SiGe (space group P4322); LDA (remark: doubtful: it includes the strain energy of another functional's geometry); ΔEf 0.01 eV per atom
hcp Ni; PBEsol (remark: without LO-TO splitting); highest Γ-point phonon frequency 305 cm⁻¹
Hg8Ge (space group I4/mmm); r2SCAN+rVV10+SOC; average volume per atom 23.0 Å^3/atom
PbSe (space group Cmcm); rev-vdW-DF2; average volume per atom 28.7 Å^3/atom; vs experiment: PbSe (Fm-3m): volume 28.45 Å³/atom (120 K, diffraction)
V4Mn4Co (space group I4/mmm); r2SCAN (remark: doubtful); ΔEf -0.08 eV per atom
Li5Si (space group P-62m); HSE06; calculated band gap Eg 0.00 eV
ReCu2Zn (space group P4/mmm); HSE06; density of states N(E) averaged over approximately EF ± 0.4 eV 0.318 states/eV per atom
PTeF3 (space group Pmn21), at p = 8 GPa; HSE06+D3; average volume per atom 16.1 Å^3/atom